Computed values

[r²SCAN] rutile germanium(IV) oxide (P42/mnm, no. 136) (remark: without LO-TO splitting): ω_max(Γ) = 855 cm⁻¹ [expt.: highest zone-centre phonon 873 cm⁻¹ (rutile-type, 300 K, micro-Raman spectroscopy)]
[PBE] yttrium oxyorthogermanate (C2/c, no. 15), ε_biax = +1.6% in the (001) plane: elastic strain energy = 4.237 meV per atom, mean in-plane stress (negative in compression) = 3.049 GPa
[PBEsol] zincblende tin monocarbide (F-43m, no. 216): atomic volume = 16.0 Å3/atom
[PBE] PbSi5Ge6 (P3m1, no. 156), +3% strain applied along the [0001] axis: calculated band-gap energy = 0.00 eV
[WC] RuPd2NiGe2 (P-4m2): average DOS within approximately ±0.2 eV of the Fermi level = 0.786 states/eV per atom
[PBEsol0] HgZnSSe (R3m), at 4 GPa: calculated smallest direct gap = 1.295 eV
[PBE] PdCd3 (Pm-3m, no. 221): mass density = 9.650 g/cc, mean NN distance = 3.000 Å, lattice parameter a = 4.242 Å, avg. NN distance at the Cd site (12 neighbors) = 3.000 Å
[vdW-DF-C09] ReSSe, freestanding sheet: average DOS within approximately ±0.2 eV of the Fermi level = 0.441 states/eV per atom
[PBEsol] ZnMnO3 (R-3): average electron effective mass = 2.43 mₑ
[PBEsol] PbSrTi2O6 (P4mm, no. 99), same cell size and shape as BaSrTi2O6 (remark: doubtful): hole conductivity effective mass (directional harmonic mean) = 1.568 mₑ
[revPBE] Sc3InN4 (C2/m, no. 12): hole conductivity effective mass (directional harmonic mean) = 0.584 mₑ
[rSCAN] CoFe (Pm-3m, no. 221) (remark: doubtful): average band velocity magnitude at E_F = 7.020 10⁵ m/s